With r2SCAN, we obtain for BaAlGe (space group P213) a V/N of 28.8 Å3/atom.
With r2SCAN+rVV10, we obtain for K2EuSiSe5 (space group P21/c, #14) a V/N of 27.8 Å3/atom. As measured, it has a volume of 28.44 Å³/atom (171 K, diffraction).
With r2SCAN, we obtain for CaHfZrIr2 (space group I-4m2) a V/N of 22.2 Å3/atom.
Calculations on Pd2MnSn (space group P4/mmm, #123) with r2SCAN yield a V/N of 16.5 Å3/atom. Measurements on Pd2MnSn (Fm-3m) find a volume of 16.25 Å³/atom (diffraction).
Calculations on Na3PrNd2Te6 (space group C2/m, #12) with r2SCAN+rVV10 yield a V/N of 33.0 Å3/atom.
Calculations on SnGe(PO4)2 (space group C2/m, #12) with r2SCAN yield a V/N of 12.2 Å3/atom.
Calculations on LaFe9Ge4 (space group I4/mcm) with r2SCAN yield a V/N of 14.5 Å3/atom.
With r2SCAN+rVV10, we obtain for Rb2GdP2S7 (space group C2, #5) a V/N of 27.2 Å3/atom.
With r2SCAN, we obtain for Sc12Co6Ge (space group Im-3, #204) a V/N of 18.6 Å3/atom.
With r2SCAN, we obtain for CuNi2Te4 (space group Fd-3m) a V/N of 22.5 Å3/atom.
Calculations on BaPdAgIn (space group R3m, #160) with r2SCAN yield a V/N of 27.4 Å3/atom.
With r2SCAN+rVV10, we obtain for RbCuBr3 (space group I4/mmm, #139) a V/N of 27.8 Å3/atom.
With r2SCAN, we obtain for Ca2Au3Zn (space group Pmm2) a V/N of 22.3 Å3/atom.
Calculations on La2CuZnSi2 (space group P-6m2, #187) with r2SCAN yield a V/N of 22.1 Å3/atom.
With r2SCAN, we obtain for Hf4MnN2 (space group Cmcm, #63) a V/N of 14.7 Å3/atom.
Calculations on AgZn3 (space group Pmm2, #25) with r2SCAN yield a V/N of 14.9 Å3/atom.
Calculations on Ba2YBi2 (space group Ibam, #72) with r2SCAN+rVV10 yield a V/N of 42.6 Å3/atom.
Calculations on Na3LiSb2S6 (space group C2/m, #12) with r2SCAN yield a V/N of 20.9 Å3/atom.
With r2SCAN, we obtain for Sc6IrSe2 (space group P-62m) a V/N of 20.1 Å3/atom.
With r2SCAN+U, we obtain for SrMn6O12 (space group C2/m, #12) a V/N of 10.9 Å3/atom.
Calculations on CrCo3Ir12 (space group P4/mmm, #123) with r2SCAN yield a V/N of 13.6 Å3/atom.
Calculations on ZnV2O(PO4)2 (space group Pnma, #62) with r2SCAN+U yield a V/N of 11.4 Å3/atom.
With r2SCAN, we obtain for CaAgSe2 (space group P4/mmm) a V/N of 23.5 Å3/atom.
Calculations on La2Pt3CuSi4 (space group P-4m2, #115) with r2SCAN yield a V/N of 18.1 Å3/atom.